DFT results

PbHfO3 in Cm was studied in PBEsol, where its calculated band gap E$_g$ equals 2.50 eV. Experimentally, PbHfO3 (perovskite, Pbam) has a band gap of 3.4 eV (optical measurement).
GaInTi$_2$ in #123 was studied in r2SCAN (remark: without LO-TO splitting), where its highest Γ-point phonon frequency equals 262 1/cm.